Simulation summary

EuOCl in P4/nmm
functional: the Hubbard-I limit (on PBEsol, with multiplets scaled to measurement)
E$_{CT}$ (VB → 4f): 3.0 eV
rare-earth valence (Hubbard-I): 3

Eu$_{2}$BiO$_{4}$Cl in #99
functional: the Hubbard-I limit (on PBEsol, with multiplets scaled to measurement)
E$_{CT}$ (VB → 4f): 3.2 eV
rare-earth valence (Hubbard-I): 3

EuSbO$_{4}$ in #13
functional: the Hubbard-I limit (on PBEsol, with multiplets scaled to measurement)
E$_{CT}$ (VB → 4f): 3.45 eV
rare-earth valence (Hubbard-I): 3

Sr$_{2}$EuSbO$_{6}$ in #148
functional: the Hubbard-I limit (on PBEsol, with multiplets scaled to measurement)
E$_{CT}$ (VB → 4f): 3.3 eV
rare-earth valence (Hubbard-I): 3